First-principles data

RbAu2PSe4 in #23, at 1.5 GPa | DFT-HSE06 | calculated lowest direct bandgap 1.782 eV
Cs2SrCl4 in #139 | PBEsol+D3 | elastic-constant Debye temperature T_D 170.1 K
w-BN in #186 | DFT-r2SCAN | theoretical density 3.485 g/cm³ | ⟨d_NN⟩ 1.562 Å | mean interatomic distance between boron and its 4 nearest neighbouring atoms 1.566 Å [observed: density 3.48 g/cm³ (wurtzite, 300 K)]
ZnPt2In in #25 | DFT-HSE06 (remark: without LO-TO splitting) | top zone-centre optical mode 189 cm-1
AuAgF6 in #149 | DFT-PBEsol | bulk modulus K 40 GPa
MoPt2 in #71, -0.5% [100] uniaxial strain | PET-OMat-S (machine-learned potential) | volume per atom 15.3 A^3/atom [observed: unstrained MoPt2 (Immm): volume 15.06 Å³/atom (diffraction)]
chalcopyrite CuInTe2, -1% (110) biaxial strain | DFT-r2SCAN (remark: without LO-TO splitting) | top zone-centre optical mode 174 cm-1
ordered Mg0.4Zn0.6S0.8Se0.2 in #44 | DFT-PBEsol | ε_s 8.3
BaCd3Sn2O8 in Pm | r2SCAN+D3(BJ) (remark: doubtful) | direction-averaged hole mass m_h (harmonic mean) 2.564 m₀
HfNbCSn in #187 | PET-MAD-S 1.6 (machine-learned potential) | lowest Γ-point phonon frequency excluding acoustic modes (imaginary reported as negative) 59.41 cm-1
WCu in Pmmn | SCAN+rVV10 (remark: doubtful: it includes the strain energy of another functional's geometry) | heat of formation 0.36 eV atom⁻¹
Al4Ge in #87 | DFT-r2SCAN | volume per atom 16.3 A^3/atom
Ba2ScO3Cl in #129 | DFT-r2SCAN | volume per atom 18.8 A^3/atom
NaLi2As in #160 | B3PW91 | calculated lowest direct bandgap 1.364 eV
La2N in #164 | optB88-vdW | calculated bandgap 0.00 eV
α-rhombohedral B, +0.75% [11-20] uniaxial strain | DFT-r2SCAN | volume per atom 7.3 A^3/atom [observed: unstrained B (R-3m): volume 7.32 Å³/atom (diffraction)]
Mg4CdZnO6 in #10 | DFT-r2SCAN | lowest Γ-point phonon frequency excluding acoustic modes (imaginary reported as negative) 113.8 cm-1 | mean κ_lat (T = 300 K) 5.324 W/m·K | average κ_L at 300 K (isotopically pure) 5.406 W/m·K
KGaS2 in #15 | DFT-r2SCAN | heat of formation -1.21 eV atom⁻¹
V4GaSi in #123 | DFT-HSE06 | volume per atom 13.1 A^3/atom
M-type LuTaO4, -1% [001] uniaxial strain | DFT-r2SCAN | volume per atom 11.8 A^3/atom [observed: unstrained LuTaO4 (P2/c): volume 11.92 Å³/atom (diffraction)]
AuCu2Zn in #139 | DFT-PBEsol (remark: without LO-TO splitting) | top zone-centre optical mode 208 cm-1
CrTiTaC3 in Imm2 | HISS | net magnetic moment μ 0.46 μ_B/atom
AgCaAsS4 in #82 | DFT-HSE06 | calculated bandgap 2.73 eV
TiCo3Al2 in #123 | PET-OMat-S (machine-learned potential) (remark: without LO-TO splitting) | top zone-centre optical mode 363 cm-1
ScCuO2 in #12 | mBJ | median energy of optical transitions 6.250 eV
NaAlO2 in I-42d | MACE-MPA-0+D3(BJ) (machine-learned potential) | lowest Γ-point phonon frequency excluding acoustic modes (imaginary reported as negative) 137.1 cm-1
Ca2FeN2 in C2/m | DFT-PBEsol (remark: not the ground state) | net magnetic moment μ 0.39 μ_B/atom
Cs3SeO4H in P-43m, on the lattice of Cs3SO4H | B1WC | calculated lowest direct bandgap 3.544 eV
GaAl2B2As5 in #160 | DFT-PBEsol (remark: doubtful: the gap is so narrow that the bands may be inverted) | direction-averaged hole mass m_h (harmonic mean) 0.203 m₀
RbFeO6Cl in P312 | DFT-PBEsol | bulk modulus K 68 GPa
Rh2PtCoAl4 in #166 | PET-OMat-S (machine-learned potential) | second-order elastic constant C11 281.7 GPa | second-order elastic constant C12 147.1 GPa | second-order elastic constant C13 115.0 GPa | second-order elastic constant C33 310.9 GPa | second-order elastic constant C44 32.81 GPa
CuAgGa2Se2Te2 in #1 | DFT-PBEsol | heat of formation -0.32 eV atom⁻¹